| Compound | Space group | Method | Remark | Result | experiment |
|---|---|---|---|---|---|
| SrMgO2 | P3_121 | r2SCAN+D4 | - | lowest optical phonon at the zone centre (negative if imaginary) 63.63 cm⁻¹; mean electronic relative permittivity 3.129; long-wavelength refractive index (mean over directions) 1.769; birefringence (extraordinary less ordinary index) 0.009 | - |
| Mg2Cd3Se5 | I-4m2 | r2SCAN | doubtful: two programs disagree under PBEsol | mean linear thermal expansion coefficient at 300 K 4.084 10⁻⁶/K | - |
| WRuCoPt | Pmmm | PBEsol+DMFT | - | largest lasting moment of a d shell in the paramagnet 0.399 μB; largest instantaneous moment of a d shell 1.519 μB; mass enhancement of the quasiparticles 1.445 | - |
| Mg2HgZnSe4 | I-42m | LDA | - | hole mass (harmonic mean over directions) 0.269 m_e; shear modulus (Hill average) 15.00 GPa; Young's modulus (Hill average) 41.51 GPa; elastic constant C11 76.45 GPa; elastic constant C12 58.29 GPa | - |
| Cs2MgPbS4 | I-42m | r2SCAN | - | lowest optical phonon at the zone centre (negative if imaginary) 44.17 cm⁻¹ | - |
| Cu2InCoSe4 | I-42m | r2SCAN | - | volume 22.4 Å³ per atom | - |
| Pb3SnTe4 | R-3m | PBEsol | without LO-TO splitting | top optical phonon 127 cm⁻¹ | Sn0.25Pb0.75Te (alloy, Fm-3m): highest zone-centre phonon = 35.7 cm⁻¹ (film, 300 K, infrared reflectivity) |
| Ag2CdGeS2Se2 | Fmm2 | HSE06 | - | density 5.195 g/cm³; mean distance to the nearest neighbour 2.393 Å; lattice constant a 8.040 Å; lattice constant b 8.255 Å; lattice constant c 12.00 Å; mean distance from the Ge site to its 4 nearest neighbours 2.303 Å | - |
| SnCd4Se2Te3 | R3m | PBEsol | - | volume 25.7 Å³ per atom | - |
| LaInGaAl2 | Cmcm | MACE-MPA-0 (machine-learned potential) | - | volume 22.4 Å³ per atom | - |
| Ti3Mo2 | I4/mmm | r2SCAN | - | volume 16.2 Å³ per atom | - |
| Ge2N2O | Cmc2_1 | MACE-MPA-0 (machine-learned potential) | - | energy of formation -0.64 eV per atom | - |